Calculated properties

With r²SCAN+U, we obtain for monoclinic CaLaV2O6 [P2_1] a V/N of 11 Å3/atom.
Calculations on tetragonal NbCoGe [P4/nmm] with DFT-r2SCAN yield a mass density of 8.80 g/cc, a formation energy with respect to competing phases of 131 meV atom⁻¹, an energy of cohesion of 5.39 eV atom⁻¹ and a density of states at the Fermi level of 0.40 per eV per atom.
With r²SCAN+U, we obtain for triclinic Ag3Ni2F7 [P-1] a net magnetic moment μ of 0.0 μB per atom.
Calculations on hexagonal RbScSiO4 [P6_3] with DD-r²SCANH with spin-orbit coupling yield a calculated bandgap of 8.0 eV.
Calculations on Fr3Ra2SbBr4 [R-3m] with r²SCAN+rVV10 yield a mass density of 5.40 g/cc and a formation energy with respect to competing phases of 40 meV atom⁻¹.
Calculations on K2Co3O6 [P1] with r²SCAN+U+rVV10 yield a calculated smallest direct band-gap energy E_g,dir of 1.24 eV.
Calculations on ClF3 [P-1] with diffusion Monte Carlo on cohesion (with LDA's fixed nodes, against r²SCAN+rVV10) yield a cohesive energy correction ΔE_coh from diffusion quantum Monte Carlo of -0.29 eV atom⁻¹.
Calculations on orthorhombic Ba4Cu2ZnMoO10 [Fmm2] with DFT-r2SCAN (remark: the magnetic order is undecided) yield a maximum local moment m_max of 0.23 Bohr magnetons, a volume magnetization μ_0M of 0.03 T, a Fermi-level spin polarization magnitude of 67 % and an energy advantage of parallel spin alignment over the best alternative arrangement of 0.0 meV per magnetic atom.
Calculations on rhombohedral MnReCl6 [R-3] with r²SCAN+U yield a maximum local moment m_max of 4.46 Bohr magnetons, a volume magnetization μ_0M of 0.13 T and an energy advantage of parallel spin alignment over the best alternative arrangement of -69.7 meV per magnetic atom.
With DFT-PBE, we obtain for rhombohedral Se [R-3] a net magnetic moment μ of 0.0 μB per atom.
Calculations on hexagonal RbFe3O6 [P6_3/m] with r²SCAN+U yield an E_f of -1.5 eV atom⁻¹.
With r²SCAN+U, we obtain for monoclinic Mo2O5 [P2_1/m] a net magnetic moment μ of 0.0 μB per atom.
Calculations on tetragonal Rb2AlF5 [P4/mmm] with DFT-PBE yield an E_f of -3.2 eV atom⁻¹.
With DFT-r2SCAN, we obtain for MgMn2Ni4Sn [P4/mmm] a mass density of 7.63 g/cc, an energy of cohesion of 3.97 eV atom⁻¹ and a density of states at the Fermi level of 0.592 per eV per atom.
With DFT-HSE06, we obtain for Rb2Sr4PbBi2 [I4/mmm] a calculated smallest direct band-gap energy E_g,dir of 0.87 eV.
With r²SCAN+D4, we obtain for monoclinic ordered NbBr3.5Cl0.5 [Cc] a V/N of 28 Å3/atom.
Calculations on Ba3SiO2 [P-42m] with DFT-r2SCAN yield a net magnetic moment μ of 0.0 μB per atom.
Calculations on MnTiO3 [R3c] with r²SCAN+U yield an altermagnetic (AM) stabilisation energy ΔE = min(E_non-AM) − min(E_AM) of 1.1 meV per magnetic atom.
When FeBr2 (P-3m1) is measured, the volume is 25.63 Å³/atom (293 K, diffraction). Calculations on monoclinic FeBr2 [C2/m] with r²SCAN+U+rVV10 yield a V/N of 26 Å3/atom.
With r²SCAN+rVV10, we obtain for tetragonal Cs3FeBr5 [I4/mcm] (remark: the magnetic order is undecided) a maximum local moment m_max of 3.42 Bohr magnetons, a volume magnetization μ_0M of 0.14 T and an energy advantage of parallel spin alignment over the best alternative arrangement of 0.0 meV per magnetic atom.
With DFT-r2SCAN, we obtain for BaRh2GeAs [I4mm] a net magnetic moment μ of 0.0 μB per atom.
With r²SCAN+U, we obtain for rhombohedral Co2O3 [R-3c] an E_f of -1.2 eV atom⁻¹.
With DFT-r2SCAN, we obtain for orthorhombic TaNiOs2 [Pnma] an energy of cohesion of 7.42 eV atom⁻¹ and a density of states at the Fermi level of 0.54 per eV per atom.
With DFT-r2SCAN, we obtain for hexagonal BaO [P-6m2] a V/N of 21 Å3/atom.
With DFT-r2SCAN, we obtain for trigonal CsMn2Sb2 [P-3m1] a V/N of 32 Å3/atom.
Calculations on tetragonal Mn4AuZn [P4/mmm] with DFT-r2SCAN yield a calculated bandgap of 0.0 eV.
Calculations on monoclinic Cu4NiO5 [C2/m] with DFT-r2SCAN yield a maximum local moment m_max of 1.52 Bohr magnetons and a volume magnetization μ_0M of 0.00 T.
With DFT-PBE, we obtain for cubic Co2ZrPb [Fm-3m] a V/N of 16 Å3/atom.
With DFT-r2SCAN, we obtain for monoclinic V4C3 [C2/c] a modulus of rigidity (G) of 166 GPa and a modulus of elasticity of 401 GPa.
Calculations on triclinic Cr2SeS2 [P1] with DFT-r2SCAN yield an E_f of -1.0 eV atom⁻¹.
With r²SCAN+U, we obtain for orthorhombic RbMnZrF7 [Cmcm] (remark: the magnetic order is undecided) a net magnetic moment μ of 0.5 μB per atom.
Experimentally, MnO2 (P42/mnm) has a formation enthalpy of -520 kJ/mol, or -1.8 eV/atom (298 K, Kubaschewski thermochemical tables). Calculations on pyrolusite (MnO2) with PBE+U yield an E_f of -1.7 eV atom⁻¹.